When As (P-3m1) is calculated with LDA (remark: doubtful: it relaxed to a cell whose proportions differ from the given one's by over 8%), the volume is 22.5 Å³/atom. Experimentally, As (R-3m) has a volume of 21.33 Å³/atom (78 K, diffraction).
When Nb2PtS4Se2 (P3m1) is calculated with GFN1-xTB (tight binding), the volume is 16.4 Å³/atom.
When Pt2ScYMg (I-4m2, no. 119) (under biaxial strain of +0.5% in the (001) plane) is calculated with r2SCAN, the volume is 20.9 Å³/atom.
We ran r2SCAN+D4 on GaInCdSe2Te2 (C2, no. 5) and found that its volume is 30.9 Å³/atom.
We ran SevenNet-0 (machine-learned potential) on Al4FeMn3 (P4/mmm, no. 123) and found that its volume is 12.4 Å³/atom.
When Sc4Ir2Cu (R-3m) is calculated with r2SCAN, the volume is 18.6 Å³/atom.
When γ-InSe is calculated with HSE06+D3(BJ), the volume is 28.1 Å³/atom.
We ran vdW-DF3-opt2 on ZnPtSr2N (P4/mmm, no. 123) and found that its volume is 22.2 Å³/atom.
When PtSnS2Se2 (P-3m1, no. 164) (under biaxial strain of -2% in the (0001) plane) is calculated with HSE06+D3(BJ), the volume is 20.7 Å³/atom.
When PbBaF6 (R-3m, no. 166) is calculated with WC, the volume is 16.0 Å³/atom. As measured, it has a volume of 15.08 Å³/atom (diffraction).
When BaMgZnSe3 (Cmcm) is calculated with LDA, the volume is 23.8 Å³/atom.
We ran HSE06 on Al3InP3As (Pm, no. 6) and found that its volume is 22.3 Å³/atom.